Calculated properties

r2SCAN+D3(BJ) gives protactinium oxytribromide (C2/m) an average volume per atom of 29.1 Å³ per atom. In experiments on PaOBr3 (C2/m), the volume is 27.98 Å³/atom (diffraction).